DFT results

Within PBE, rhombohedral Hf3Si3N8 (R3, No. 146) is found to have an E_form of -1.14 eV atom⁻¹.
Within SevenNet-l3i5 (machine-learned potential), FeCoPdNi (Pmmm) is found to have an E_form of 0.00 eV atom⁻¹.
Within PBE, rhombohedral GaAlO3 (R-3, No. 148) (remark: doubtful: it includes the strain energy of another functional's geometry) is found to have an E_form of -2.36 eV atom⁻¹.
trigonal Pt5S7Se3 (P3m1, No. 156) (ordered P3m1 structure with 10% unlike-atom pairs) was studied in rev-vdW-DF2, where its E_form equals -0.44 eV atom⁻¹.
Within PBE+D3(BJ), CdHgBr4 (P-4m2) is found to have an E_form of -0.81 eV atom⁻¹.
Within AM05, hexagonal Mn5Ga3 (P63/mcm, No. 193) (remark: doubtful: it includes the strain energy of another functional's geometry) is found to have an E_form of 0.02 eV atom⁻¹.
NaSb (F-43m) was studied in PET-OMat-S (machine-learned potential), where its E_form equals 0.57 eV atom⁻¹. Measurements on NaSb (P21/c) find a formation enthalpy of -64 kJ/mol (298 K, thermochemical tables).
Within MACE-MPA-0+D3(BJ) (machine-learned potential), tetragonal Hf3TiO8 (P-4m2, No. 115) is found to have an E_form of -3.57 eV atom⁻¹.
Within PBE, hexagonal TaNbP2 (P-6, No. 174) is found to have an E_form of -0.45 eV atom⁻¹.
orthorhombic EuAu2Al10 (Cmcm, No. 63) was studied in PBE+U, where its E_form equals -0.20 eV atom⁻¹.
Within PBE, tetragonal HfSnSi2O8 (I-4m2, No. 119) is found to have an E_form of -2.58 eV atom⁻¹.
rhombohedral In7GaAsSb7 (R3m, No. 160) was studied in PET-OMat-S (machine-learned potential), where its E_form equals -0.12 eV atom⁻¹.
hexagonal TiReTe4 (P-6m2, No. 187) was studied in PET-OMat-S (machine-learned potential) (remark: doubtful: it includes the strain energy of another functional's geometry), where its E_form equals -0.22 eV atom⁻¹.
tetragonal LaBiScAlO6 (P42/m, No. 84) was studied in MACE-MPA-0 (machine-learned potential), where its E_form equals -2.92 eV atom⁻¹.
Within PBE, trigonal SnC5Si2 (P3m1, No. 156) is found to have an E_form of 0.82 eV atom⁻¹.
Within r2SCAN, orthorhombic TaOSe (Cmmm, No. 65) is found to have an E_form of -1.66 eV atom⁻¹.
orthorhombic Nb2WMoO8 (Cmm2, No. 35) was studied in PBE, where its E_form equals -2.19 eV atom⁻¹.
Within SevenNet-l3i5 (machine-learned potential), Mn2FeSi (Fm-3m) (remark: not the ground state) is found to have an E_form of -0.29 eV atom⁻¹.
Ga2Sb3N4As (Imm2) was studied in MACE-MPA-0 (machine-learned potential), where its E_form equals 0.16 eV atom⁻¹.
Within PET-OMat-S (machine-learned potential), monoclinic Hf3ScTi4Si8 (Pm, No. 6) is found to have an E_form of -0.77 eV atom⁻¹.
Within r2SCAN, rhombohedral AuYTe2 (R3m, No. 160) (remark: doubtful: it includes the strain energy of another functional's geometry) is found to have an E_form of -0.88 eV atom⁻¹.
ThCr2Si2-type BaPd2As2 (I4/mmm, No. 139) was studied in r2SCAN (remark: doubtful: it includes the strain energy of another functional's geometry), where its E_form equals -0.82 eV atom⁻¹.
Mg3O2Se (P-3m1) was studied in PBEsol, where its E_form equals -1.95 eV atom⁻¹.
Within PET-OMAD-S (machine-learned potential), orthorhombic Ag3Al3AuSb (Pmm2, No. 25) is found to have an E_form of -0.04 eV atom⁻¹.
Within PBE, trigonal Ti2CrS2Se4 (P3m1, No. 156) (remark: doubtful: it includes the strain energy of another functional's geometry) is found to have an E_form of -0.99 eV atom⁻¹.
monoclinic GaAsS2Se2 (Pm, No. 6) was studied in PET-OMat-S (machine-learned potential) (remark: doubtful: it includes the strain energy of another functional's geometry), where its E_form equals -0.07 eV atom⁻¹.
Within rev-vdW-DF2, tetragonal LaAlGe (I41md, No. 109) is found to have an E_form of -0.73 eV atom⁻¹.
Within PBE+D3(BJ), ZnSnO2 (Imma) is found to have an E_form of -1.18 eV atom⁻¹.
orthorhombic HfMoSi4 (F222, No. 22) was studied in PBE (remark: doubtful: it includes the strain energy of another functional's geometry), where its E_form equals -0.42 eV atom⁻¹.
Within r2SCAN, Lu2InGaO6 (P-6m2) (remark: doubtful: it includes the strain energy of another functional's geometry) is found to have an E_form of -2.86 eV atom⁻¹.
trigonal Pd2Te2SeS (P3m1, No. 156) (ordered P3m1 structure with 38% unlike-atom pairs) was studied in PET-OMat-S (machine-learned potential) (remark: doubtful: it includes the strain energy of another functional's geometry), where its E_form equals -0.26 eV atom⁻¹.
Within PBEsol, trigonal MgZnO2 (P3m1, No. 156) (ordered P3m1 structure with 33% unlike-atom pairs) is found to have an E_form of -2.07 eV atom⁻¹.